First-principles data

TaRuCoGa (P4/nmm) / r²SCAN / D(E) averaged from about 0.4 eV below to about 0.4 eV above E$_F$ 0.443 states/eV per atom
InMn$_2$Rh$_3$ intermetallic (P4/mmm) / BLYP / net magnetization 1.38 μB/atom
UAuC$_2$ (uranium gold carbide) (P4/nmm) / r²SCAN / net magnetization 0.59 μB/atom
CaAl$_2$Te$_4$ (calcium aluminum telluride) (I422), (110) plane strained biaxially by +3%, remaining dimensions unchanged / CAM-B3LYP / theoretical minimum direct band gap 4.857 eV
SnSbF$_5$ (P1) / OFR2 / theoretical band gap E$_g$ 3.81 eV
Al$_3$B$_3$N$_5$Sb (Cm) / DFT-LDA / enthalpy of formation -0.72 eV per atom
Nb$_5$Se$_4$ (niobium selenide) (I4/m), sheared by +2.25% between the [001] and [100] axes / PET-OMat-S (machine-learned potential) / strain energy E$_s$ 1.948 meV/atom / shear stress τ 1.454 GPa
RbSc$_5$Te$_4$Se$_4$ (Cm), (001) biaxial strain, ε = +2.4% / r²SCAN / length of lattice vector a 21.29 Å / cell parameter along the b axis 4.134 Å / cell length c 9.939 Å / calculated density 4.489 g/cc / average nearest-neighbour interatomic distance 2.835 Å / shortest Rb–neighbor distance in the first coordination shell 3.711 Å
Li2CaPbCl6 (R3), +3% uniaxial strain along [0001], other dimensions held / r²SCAN (remark: doubtful) / hole effective mass (harmonic mean over directions) 2.689 m0
Sc4PSeS2 (P2/m) / MS1 / D(E) averaged from about 0.2 eV below to about 0.2 eV above E$_F$ 0.418 states/eV per atom
La$_8$Y$_2$Sb$_2$SeS$_3$ (C2/m) / r²SCAN / D(E) averaged from about 0.4 eV below to about 0.4 eV above E$_F$ 0.952 states/eV per atom
BaBi intermetallic (P$\bar{6}$m2) / PET-MAD-S 1.6 (machine-learned potential) (remark: doubtful) / K$_0$ 29 GPa
Cd$_4$ZnSTeSe$_3$ (C2) / PET-OMAD-S (machine-learned potential) / V/N 27.3 Å³/atom
LuIn$_3$ intermetallic (Pm$\bar{3}$m) / GGA-PBEsol / Poisson's ratio from the Hill-averaged bulk and shear moduli 0.293 / longitudinal sound speed in the polycrystalline material 3.323 km s⁻¹ / v$_t$ (polycrystal) 1.798 km s⁻¹ / Debye temperature Θ$_D$ from the average sound velocity 209.8 K [experiment: Debye temperature 151 K (single crystal, Grüneisen-Bloch fit to resistivity)]
Y$_4$Au$_4$SiGe$_3$ (Cm) / r²SCAN / V/N 20.8 Å³/atom
Cd$_3$Zn$_2$S$_4$Se (Imm2) / r²SCAN / V/N 19.3 Å³/atom
Mo$_{16}$AgAu intermetallic (C2/m), uniaxial ε_[100] = +1.6%, ε$_⊥$ = 0 / PET-MAD-S 1.6 (machine-learned potential) / strain energy E$_s$ 3.427 meV/atom / uniaxial stress (+ tensile, − compressive) 4.289 GPa
W$_3$ZrS$_6$Te$_2$ (Imm2), uniaxial ε_[001] = +2%, ε$_⊥$ = 0 / r2SCAN+rVV10 / theoretical band gap E$_g$ 0.00 eV
Ru$_2$IrO$_6$ (ruthenium iridium oxide) (P$\bar{3}$m1), (0001) biaxial strain, ε = -0.8% / GGA-PBEsol / V/N 9.3 Å³/atom
La$_3$Cd$_2$Sn$_2$ intermetallic (Immm) / MACE-MPA-0 (machine-learned potential) / enthalpy of formation -0.58 eV per atom
CaLa$_2$Zn$_6$ intermetallic (P6/mmm) / r²SCAN / length of lattice vector a 7.839 Å / cell length c 3.798 Å / calculated density 5.834 g/cc / average nearest-neighbour interatomic distance 2.792 Å / shortest Ca–neighbor distance in the first coordination shell 3.198 Å / longest Ca bond length in the first coordination shell 3.198 Å
YScAu$_2$Sn$_2$ intermetallic (P3m1) / PET-MAD-S 1.6 (machine-learned potential) / V/N 22.5 Å³/atom
Ba3Cr2O8 (R-3m), +2.25% biaxial strain in the (10-10) plane / r²SCAN / length of lattice vector a 5.683 Å / cell length c 21.86 Å / calculated density 5.136 g/cc / average nearest-neighbour interatomic distance 1.931 Å / shortest Ba–neighbor distance in the first coordination shell 2.672 Å / longest Ba bond length in the first coordination shell 2.980 Å [experiment: unstrained Ba3Cr2O8 (hexagonal, R-3m): density 5.25 g/cm³ (298 K); unstrained Ba3Cr2O8 (hexagonal (rhombohedral) high-temperature phase, R-3m): a = 5.73, c = 21.368 Å (200 K, hexagonal setting, neutron powder diffraction)]
Cs$_3$KPd$_2$H$_4$ (cesium potassium palladium hydride) (Amm2) / GGA-PBEsol / G$_{Hill}$ 5.14 GPa / Young's modulus (Voigt–Reuss–Hill average) 13.84 GPa / Poisson's ratio from the Hill-averaged bulk and shear moduli 0.345 / longitudinal sound speed in the polycrystalline material 2.212 km s⁻¹ / v$_t$ (polycrystal) 1.076 km s⁻¹
BeCd$_4$Se$_3$Te$_2$ (Imm2) / r²SCAN / V/N 28.8 Å³/atom
β-Lu$_2$Si$_2$O$_7$, sheared by +2.25% between the [001] and [010] axes / DD-RSH-CAM+SOC / theoretical minimum direct band gap 8.661 eV [experiment: unstrained Lu2Si2O7 (C2/m): optical gap 7.15 eV (10 K, exciton peak in synchrotron VUV luminescence excitation)]
CoCu3Al6 (P3m1) / r²SCAN / D(E) averaged from about 0.2 eV below to about 0.2 eV above E$_F$ 0.172 states/eV per atom / G$_{Hill}$ 90.54 GPa / Young's modulus (Voigt–Reuss–Hill average) 219.5 GPa / elastic tensor component C$_{11}$ 241.9 GPa / elastic tensor component C$_{12}$ 81.44 GPa / elastic tensor component C$_{13}$ 48.49 GPa
Ag2AuSb4 (C2/m), +1% biaxial strain in the (001) plane, other dimensions held / r²SCAN / average nearest-neighbour interatomic distance 2.861 Å / shortest Au–neighbor distance in the first coordination shell 2.816 Å / longest Au bond length in the first coordination shell 2.940 Å
Sc$_4$Te$_3$Se (Cmmm) / GGA-PBEsol / V/N 23.3 Å³/atom
RbFeO$_6$I (P312) / SCAN / largest single-site spin moment (m$_{max}$) 1.689 μ_B
Al$_4$Si$_3$GeO$_{14}$ (R$\bar{3}$m), lattice parameters set to Sc$_4$Si$_3$GeO$_{14}$ values / GW (G₀W₀@PBE) / theoretical minimum direct band gap 4.727 eV / median ħω of optical transitions 12.95 eV
BaZrN$_2$ (barium zirconium nitride) (I$\bar{4}$2d) / OFR2 (remark: doubtful) / average electron effective mass 0.88 m0